Calculated properties

[DFT (PBE)] LiRuN in No. 186, +2.4% biaxial strain in the (0001) plane, other dimensions held (remark: without LO-TO splitting): top optical phonon = 574 cm⁻¹
[EAM (force field)] TiMo₃ in No. 223 (remark: without LO-TO splitting): top optical phonon = 331 cm⁻¹
[MACE-MPA-0 (machine-learned potential)] PtSe in No. 131 (remark: without LO-TO splitting): top optical phonon = 238 cm⁻¹
[PET-OMat-S (machine-learned potential)] CuAlSiSe₄ in No. 82, +1.5% biaxial strain in the (001) plane (remark: without LO-TO splitting): top optical phonon = 396 cm⁻¹
[DFT (PBEsol)] BiAs in R3m (remark: without LO-TO splitting): top optical phonon = 147 cm⁻¹
[r2SCAN+D3(BJ)-ATM] SnSi₃O₈ in No. 71 (remark: without LO-TO splitting): top optical phonon = 951 cm⁻¹
[DFT (PBE)] InGaTe₂ in No. 140, +3.6% biaxial strain in the (001) plane (remark: without LO-TO splitting): top optical phonon = 213 cm⁻¹
[DFT (PBE)] rock-salt NaBr in Fm-3m, -1.2% biaxial strain in the (001) plane (remark: without LO-TO splitting): top optical phonon = 138 cm⁻¹ [expt.: NaBr (Fm-3m): highest zone-centre phonon 135 cm⁻¹ (film, far-infrared transmission)]
[PBE+D3(BJ)] 1T-HfS₂, -1.5% biaxial strain in the (0001) plane, other dimensions held (remark: without LO-TO splitting): top optical phonon = 343 cm⁻¹ [expt.: unstrained HfS2 (P-3m1): highest zone-centre phonon 338 cm⁻¹ (Raman at room temperature)]
[DFT (PBEsol)] InAlO₃ in No. 155, +1.5% uniaxial strain along [0001] (remark: without LO-TO splitting): top optical phonon = 664 cm⁻¹
[DFT (r2SCAN)] In₂GaAs₂Sb in No. 164 (remark: without LO-TO splitting): top optical phonon = 150 cm⁻¹
[PET-MAD-S 1.6 (machine-learned potential)] B1 ZrN, -1.2% biaxial strain in the (001) plane (remark: without LO-TO splitting): top optical phonon = 505 cm⁻¹
[EAM (force field)] Fe₄Ni in No. 69 (remark: without LO-TO splitting): top optical phonon = 400 cm⁻¹
[DFT (PBEsol)] TaAs in No. 109, -0.5% biaxial strain in the (001) plane (remark: without LO-TO splitting): top optical phonon = 259 cm⁻¹ [expt.: unstrained TaAs (non-centrosymmetric body-centred tetragonal, I41md): highest zone-centre phonon 260.9 cm⁻¹ (single crystal, 300 K, polarized Raman scattering)]
[PBE+D3] CdTe in No. 180 (remark: without LO-TO splitting): top optical phonon = 167 cm⁻¹ [expt.: CdTe (F-43m): highest zone-centre phonon 141 cm⁻¹ (Raman scattering)]
[MACE-MPA-0+D3(BJ) (machine-learned potential)] 3C-AlN, -2% biaxial strain in the (111) plane (remark: without LO-TO splitting): top optical phonon = 672 cm⁻¹ [expt.: AlN (F-43m): highest zone-centre phonon 646 cm⁻¹ (film, infrared spectroscopic ellipsometry)]
[Stillinger-Weber (force field)] hexagonal GaN, -1.2% uniaxial strain along [1-100] (remark: without LO-TO splitting): top optical phonon = 871 cm⁻¹ [expt.: unstrained GaN (P63mc): highest zone-centre phonon 692 cm⁻¹ (300 K, inelastic x-ray scattering)]
[PET-OMAD-S (machine-learned potential)] Na₂SnPbI₆ in No. 83 (remark: without LO-TO splitting): top optical phonon = 107 cm⁻¹
[DFT (r2SCAN)] BN, freestanding sheet, +2.4% biaxial strain in its plane (remark: without LO-TO splitting): top optical phonon = 1233 cm⁻¹
[CHGNet 0.3.0 (machine-learned potential)] ScGaAl₂O₆ in No. 146, +1.5% biaxial strain in the (0001) plane (remark: without LO-TO splitting): top optical phonon = 655 cm⁻¹
[PET-MAD-S 1.6 (machine-learned potential)] ZrRuSi2 in Pmc21 (remark: without LO-TO splitting): top optical phonon = 402 cm⁻¹
[PET-OMAD-S (machine-learned potential)] Ge₃Sn in No. 156 (remark: without LO-TO splitting): top optical phonon = 262 cm⁻¹
[MACE-MPA-0 (machine-learned potential)] Pb₃Ti₂SiO₉ in No. 123 (remark: without LO-TO splitting): top optical phonon = 793 cm⁻¹
[DFT (PBEsol)] SnGeTe2, sheet, +4% biaxial strain in its plane (remark: without LO-TO splitting): top optical phonon = 190 cm⁻¹